Computed values

## Ti4TaC5 in I4/mmm, no. 139
MACE-MPA-0 (machine-learned potential) results
lowest ω_opt(Γ) (< 0 if imaginary): 123.8 cm-1

## ZnMnTe2 in C2/m
PBE results
volume: 24.0 Å3/atom

## LuCo9Si4 in I4/mcm, no. 140
PBE results
total magnetic moment per atom: 0.35 μ_B/atom

## NbN in Fm-3m
r²SCAN+SOC results
single-crystal elastic constant C44: 74.34 GPa
Poisson's ratio (Hill): 0.327
longitudinal wave velocity of the polycrystalline aggregate: 7.733 km/s
transverse wave speed cT in a polycrystalline solid: 3.925 km/s
Debye temperature (elastic): 593.9 K
observed: C44 117 GPa (295 K, neutron scattering), Poisson's ratio 0.26 (sound velocity), Debye temperature 363 K (calorimetric, heat capacity); NbN (hexagonal epsilon-NbN, P63/mmc): longitudinal speed of sound 8.77 km/s (ceramic, 300 K, ultrasonic interferometry), transverse speed of sound 4.91 km/s (ceramic, 300 K, ultrasonic interferometry)